First-principles data

crystal  space group  theory  remark  enthalpy of formation [eV atom⁻¹]  expt.
Hf$_{4}$BN$_{3}$  Pm$\bar{3}$m  PET-MAD-S 1.6 (machine-learned potential)  -  -1.65  -
K5RbAu4BrCl  No. 44  PBEsol  -  -0.69  -
Mg4GaSn  P4/mmm  rVV10  -  -0.11  -
Ac3O4Br  P4/mmm  r2SCAN+D4  doubtful: it includes the strain energy of another functional's geometry  -3.55  -
H$_{2}$Cd$_{2}$O$_{3}$  P$\bar{3}$m1  HSE06+D3(BJ)  -  -1.06  -
NbLuN$_{2}$  P6$_{3}$/mmc  PET-MAD-S 1.6 (machine-learned potential)  -  -1.78  -
SnTi$_{2}$N  R$\bar{3}$m  PET-OMAD-S (machine-learned potential)  -  -1.23  -
Sn$_{3}$Rh$_{2}$Ge  Fmm2  WC  doubtful: it includes the strain energy of another functional's geometry  -0.40  -
W2O2IBr3  P1  r2SCAN  doubtful: it includes the strain energy of another functional's geometry  -1.18  -
Lu$_{3}$O$_{4}$Br  P4/mmm  MACE-MPA-0 (machine-learned potential)  -  -3.44  -
ZrRu2In  Fm-3m  PET-OMat-S (machine-learned potential)  -  -0.36  -
WVP$_{2}$  P$\bar{3}$m1  PBEsol  -  -0.73  -
Ag$_{3}$PdZr$_{4}$  P4/mmm  MACE-MPA-0 (machine-learned potential)  -  -0.16  -
AgTiF$_{6}$  P$\bar{1}$  r2SCAN  -  -2.77  -
Nb$_{3}$TiC$_{2}$  P3m1  HSE06  -  -0.68  -
AlNi$_{4}$As$_{3}$  P$\bar{6}$m2  PET-OMat-S (machine-learned potential)  -  -0.32  -
InLiNa$_{2}$Br$_{2}$Cl$_{4}$  P1  MACE-MPA-0 (machine-learned potential)  -  -1.58  -
InAl$_{3}$Mn$_{4}$  I4/mmm  r2SCAN  -  -0.17  -
GaSc$_{2}$Mg  Fm$\bar{3}$m  PBEsol  -  -0.37  -
CuRu  P4mm  HSE06  -  0.29  -
Cs2NaAuO  P4/mmm  PBEsol  -  -0.69  -
Sn$_{3}$S$_{3}$Se$_{2}$Te  P3m1  SevenNet-l3i5 (machine-learned potential)  doubtful: it includes the strain energy of another functional's geometry  -0.29  -
CsRbCaH4  I4mm  r2SCAN  -  -0.44  -
ZrHfCSb  P6$_{3}$mc  BEEF-vdW  -  -0.78  -
AuCaP  P6$_{3}$/mmc  MACE-MPA-0 (machine-learned potential)  -  -0.89  -
ZrTi$_{3}$  Pmm2  optB88-vdW  -  0.05  -
AlFe$_{2}$  I4/mcm  HSE06  -  0.12  -
WTiC  I4$_{1}$md  SevenNet-l3i5 (machine-learned potential)  doubtful: it relaxed to a cell whose proportions differ from the given one's by over 8%  -0.44  -
AlGa$_{2}$AsSeS$_{2}$  Cm  PET-OMAD-S (machine-learned potential)  -  -0.62  -
MgNbPt2  P4/mmm  r2SCAN  -  -0.81  -
Sn$_{2}$Pb$_{2}$Te$_{3}$Se  Cm  LDA  doubtful: it includes the strain energy of another functional's geometry  -0.32  -
antifluorite Mg2Ge  Fm-3m  LDA  -  -0.31  formation enthalpy -120 kJ/mol, or -0.4 eV/atom (most negative of the published measurements)